{"compound": "Au4V", "space_group": "I4/m, no. 87", "method": "DFT-HSE06", "remark": "not the ground state", "volume [Å³ per atom]": 17.0}
{"compound": "Li5CuO4", "space_group": "C2/m", "method": "DFT-r2SCAN", "volume [Å³ per atom]": 9.4}
{"compound": "In4As2PSb", "space_group": "I-4, no. 82", "method": "GFN1-xTB (tight binding)", "volume [Å³ per atom]": 29.1}
{"compound": "TiZr2Se3Te3", "space_group": "P3m1, no. 156", "method": "DFT (LDA)", "volume [Å³ per atom]": 25.0}
{"compound": "Al4Se3S3", "space_group": "Cm", "method": "HSE06+D3(BJ)", "volume [Å³ per atom]": 20.3}
{"compound": "Si3P4", "space_group": "Fd-3m, no. 227", "method": "MACE-MPA-0 (machine-learned potential)", "volume [Å³ per atom]": 17.3}
{"compound": "nickel monoaluminide", "space_group": "P2_13, no. 198", "method": "HISS", "volume [Å³ per atom]": 11.8, "experiment": "NiAl (Pm-3m): volume 11.96 Å³/atom (diffraction)"}
{"compound": "MgZnSe2", "space_group": "R3m", "system": "at 1.5 GPa", "method": "PET-OMat-S (machine-learned potential)", "volume [Å³ per atom]": 24.6}